Computed values

Compound & Space group & Theory & Result & lab value \\
\hline
chalcopyrite BeSiN2 & - & r2SCAN+rVV10 & calculated density 3.26 g/cm³; E_compound − E_competing phases -148 meV per atom; cohesive energy (E_coh) 6.03 eV atom⁻¹ & BeSiN2 (wurtzite, P63mc): density 3.24 g/cm³ (calculated from lattice parameters, X-ray) \\
monoclinic Ba4HgSi & P21/m & PBEsol with the coupling to phonons & electronic specific heat coefficient γ 24.96 mJ/(mol K²) & - \\
MgHf3Co4Sb4 & P-43m & r²SCAN & atomic volume 18.4 Å³/atom & - \\
tetragonal Nb2MoSe & P4/nmm & r²SCAN & bulk modulus 76 GPa & - \\
trigonal AlSnPO6 & P312 & r²SCAN & atomic volume 9.2 Å³/atom & - \\
monoclinic CdIn2GeN4 & Pc & r²SCAN & bulk modulus 149 GPa & - \\
tetragonal Fe5SiB2 & I4/mcm & r²SCAN & computed E_gap 0.00 eV & band gap 0 eV (metallic, no gap) \\
orthorhombic Sc5MoTcC7 & Amm2 & r²SCAN & calculated density 4.78 g/cm³; E_compound − E_competing phases 178 meV per atom; cohesive energy (E_coh) 6.50 eV atom⁻¹; D(E_F) 0.24 per eV per atom & - \\
orthorhombic ZnBe2S3 & Fdd2 & HSE06 & computed E_gap 4.08 eV & - \\
triclinic Na4WO5 & P-1 & r²SCAN & computed E_gap 3.98 eV & - \\
tetragonal CdZnSb3As & P41 & phonons at Γ and the response to a field (r2SCAN) & low-frequency dielectric constant used as input to AMSET 13.9; effective phonon energy for polar optical scattering 17 meV & - \\
PtHfTiO6 & P312 & r2SCAN+U & atomic volume 11.2 Å³/atom & - \\
tetragonal ordered Cs0.5K0.5I & P4/mmm & r2SCAN+rVV10 & calculated density 4.17 g/cm³; E_compound − E_competing phases 30 meV per atom; cohesive energy (E_coh) 2.87 eV atom⁻¹ & - \\
tetragonal ZrNbC2 & P4/nmm & PBEsol with the coupling to phonons & electronic specific heat coefficient γ 5.47 mJ/(mol K²) & - \\
tetragonal Sc2Ni2GeTe & I-42d & r²SCAN & net spin moment 0.00 μB/atom & - \\
(1 0 2) tetragonal Be2SnGeP4 surface & I-4 & r²SCAN & surface formation energy 1.08 J/m² & - \\